DFT results

DFT (PBEsol) gives the (11-20) surface of ScAlN2 (P3m1) (10.0 Å film) a theoretical bandgap energy of 2.22 eV.
SCAN gives the (100) surface of BaH2 (Pnma) (13.3 Å film) a theoretical bandgap energy of 3.23 eV.
DFT (PBEsol) gives the (11-20) surface of ScInO3 (R3c) (5.4 Å film) a theoretical bandgap energy of 2.07 eV.
revPBE predicts that Al5Sb2P2As (C2, No. 5) has a theoretical bandgap energy of 1.33 eV.
LDA+U predicts that BaPbTiSnO6 (Imm2, No. 44) has a theoretical bandgap energy of 2.39 eV.
DFT (PBEsol) predicts that a (10-10) thin film of PtCrSb2 (~7 Å thick, outermost Sb replaced by Bi) has a theoretical bandgap energy of 0.00 eV.
HSE06@PBE predicts that a two-dimensional crystal of YCl3 (C2/m, No. 12) (2 monolayers) has a theoretical bandgap energy of 6.42 eV.
Experiment gives GaP (F-43m) a band gap of 2.26 eV (300 K). DFT (PBE) predicts that zinc-blende GaP (F-43m) has a theoretical bandgap energy of 1.60 eV.
r2SCAN+rVV10 predicts that Tl2VCS (P-6m2) has a theoretical bandgap energy of 0.00 eV.
DFT (PBEsol) predicts that a two-dimensional crystal of Ge3Sb6Se2STe9 has a theoretical bandgap energy of 0.19 eV.
As measured, GeSe (Pnma) has a band gap of 1.26 eV (nanostructure, 4 layers, diffuse reflectance). hybrid DFT (HSE06) gives a two-dimensional crystal of α-GeSe (1-layer) a theoretical bandgap energy of 1.52 eV.
As measured, MgGeO3 (Pbca) has an optical gap of 5.68 eV (polycrystal, 295 K, diffuse reflectance). HSE06@PBE predicts that MgGeO3 (C2/m, No. 12) has a theoretical bandgap energy of 4.71 eV.
revPBE predicts that a ZnTeO4(1 0 0) slab (Pnma, No. 62) (thickness t = 14.6 Å) has a theoretical bandgap energy of 0.00 eV.
Experiment gives C (P63/mmc) a band gap of 0.0 eV (film, 1 layer, electrical transport in field-effect transistors). DFT (PBE) gives a two-dimensional crystal of graphite (C) (P63/mmc, No. 194) (4 monolayers) a theoretical bandgap energy of 0.00 eV.
When bulk Si (Fd-3m) is measured, the band gap is 1.1 eV (bulk). HSE06@PBE gives a Si(1 1 1) slab (H-passivated thin film, t = 6.3 Å) a theoretical bandgap energy of 2.08 eV.
DFT-LDA predicts that Ge2SbGaSe5 (P3m1, No. 156) (remark: doubtful: the gap is so narrow that the bands may be crossed or inverted) has a theoretical bandgap energy of 0.10 eV.
Experimentally, SnSSe (alloy, P-3m1) has a band gap of 1.59 eV (nanostructure, diffuse reflectance). PBE+D3(BJ) gives the (110) surface of SnSSe (Imma) (10.6 Å film) a theoretical bandgap energy of 0.62 eV.
In experiments on Lu2Si2O7 (C2/m), the optical gap is 7.15 eV (10 K, exciton peak in synchrotron VUV luminescence excitation). DFT (PBEsol) gives beta-Lu2Si2O7 a theoretical bandgap energy of 4.51 eV.
DFT (PBEsol) gives K4Sn5Si7P12 (Pm) a theoretical bandgap energy of 1.12 eV.
revTPSS predicts that ZnGeTe3 (Pm, No. 6) has a theoretical bandgap energy of 0.00 eV.
In the lab, Al0.25Ga0.75N (alloy) shows an optical gap of 4.2 eV (film, nanostructure, 10 K, approximate absorption edge, waveguide layer in GaN quantum dot heterostructure, photoluminescence excitation). GW (G₀W₀@PBEsol) predicts that Ga3AlN4 (Pm, No. 6) has a theoretical bandgap energy of 3.42 eV.
DFT (PBE) predicts that a (110) film of GaCo (about 12 Å thick, with Al for the outermost Ga) has a theoretical bandgap energy of 0.00 eV.
r2SCAN+D3(BJ) predicts that a two-dimensional crystal of Hf2SnS6 (C2/m, No. 12) (1-layer) has a theoretical bandgap energy of 1.46 eV.
In the lab, ZnO (P63mc) shows a band gap of 3.35 eV (300 K). GW (G₀W₀@PBEsol) gives B1 ZnO a theoretical bandgap energy of 2.13 eV.
HSE06@PBE predicts that Ge3ZnO4 (Pmm2, No. 25) has a theoretical bandgap energy of 1.71 eV.
DFT-LDA predicts that a sheet of HfSeS (Cm) (1 layer) has a theoretical bandgap energy of 0.80 eV.
DFT-LDA gives CaBe2Ge2 (P4/nmm) a theoretical bandgap energy of 0.00 eV.
Experimentally, MgSiO3 (enstatite, Pbca) has a band gap of 8.8 eV (300 K, normal-incidence specular reflectance). rSCAN predicts that MgSiO3 (R32, No. 155) has a theoretical bandgap energy of 5.48 eV.
DFT (PBE) predicts that a TlBiSe2(11-20) slab (R-3m, No. 166) (thickness t = 4.3 Å) has a theoretical bandgap energy of 1.62 eV.
In the lab, bulk Cd (P63/mmc) shows a band gap of 0 eV (a metal, no gap). DFT (PBE) predicts that a Cd(1 1 1) slab (Fm-3m, No. 225) (thickness t = 12.6 Å) has a theoretical bandgap energy of 0.00 eV.
DFT (r2SCAN) predicts that a LuScPt2Bi2(11-20) slab (R3m, No. 160) (thickness t = 4.7 Å) (remark: doubtful: the gap is so narrow that the bands may be crossed or inverted) has a theoretical bandgap energy of 0.12 eV.
DFT (PBE) gives an AgCuAl2(11-20) slab (R3m, No. 160) (thickness t = 8.6 Å) a theoretical bandgap energy of 0.00 eV.